First-principles data

| crystal | space group | system | observed | method | remark | result |
|---|---|---|---|---|---|---|
| Rb₂CaThSe₄ | P2/m | - | - | r2SCAN+rVV10 | doubtful | directionally averaged hole effective mass (harmonic mean) 1.186 m_e |
| Sr₂BiNbO₆ | R3̄ | - | - | HSE06+BSE | - | n_BSE(589 nm) 2.570 |
| AlGa₂NAs₂ | Imm2 | under uniaxial strain of +0.75% in the [100] direction | - | DFT-r2SCAN | - | maximum distance from Al to its first-shell neighbors 2.027 Å; average transverse strain -0.205 % |
| Lu2Si2O7 | C2/m | - | optical gap 7.15 eV (10 K, exciton peak in synchrotron VUV luminescence excitation) | DD-r2SCANH | - | computed band gap 8.3 eV |
| Li2H4O2BrI | Pmm2 | +1% uniaxial strain along [001] | - | SevenNet-0+D3(BJ) (machine-learned potential) | - | strain energy per atom 0.135 meV atom⁻¹; tension-positive uniaxial stress 0.317 GPa |
| Pb₄S₂SeTe | P4mm | under uniaxial strain of +1.5% in the [100] direction | - | r2SCAN+SOC | - | average volume per atom 30 Å³/atom |
| RbLiSnCl₆ | P312 | biaxially strained by -1.6% in the (0001) plane | - | mBJ | - | computed lowest direct band-gap energy E_dir 4.479 eV |
| MoIr | Amm2 | - | - | vdW-DF-C09 | - | mean density of states in a window of roughly ±0.2 eV centred on EF 0.758 states/eV per atom |
| Al₅N₂As₂Sb | R3m | - | - | DFT-r2SCAN | doubtful | lattice parameter c 46.72 Å |
| Sc₃As₂S | Immm | biaxially strained by -3% in the (100) plane | - | DFT-r2SCAN | - | maximum distance from Sc to its first-shell neighbors 2.685 Å; strain along the (100) plane normal 1.881 % |
| ScVN₂ | R3̄m | - | - | vdW-DF-cx | - | mean density of states in a window of roughly ±0.2 eV centred on EF 0.467 states/eV per atom; Fermi velocity averaged over the Fermi surface 3.394 10⁵ m/s |
| YIrInGa₄ | P4/mmm | - | - | DFT (LDA) | - | mean density of states in a window of roughly ±0.2 eV centred on EF 0.286 states/eV per atom |
| BaFCl | P4/nmm | - | - | QSGW | - | computed lowest direct band-gap energy E_dir 9.063 eV |
| Ca₂HfZrO₆ | C2/m | - | - | DFT-r2SCAN | - | average volume per atom 13 Å³/atom |
| In4GaP5 | I-4 | - | - | DFT-PBEsol | - | elastic stiffness coefficient c13 54.37 GPa; elastic stiffness coefficient c33 101.5 GPa; elastic stiffness coefficient c44 46.93 GPa; VRH Poisson's ratio 0.283; hardness (Vickers, empirical estimate) 5.361 GPa; polycrystalline longitudinal sound velocity 5.002 km s⁻¹ |
| β-V₂O₅ | - | biaxially strained by -1.2% in the (001) plane | - | r2SCAN+D3(BJ) | - | maximum distance from O to its first-shell neighbors 1.860 Å; strain along the (001) plane normal 1.574 % |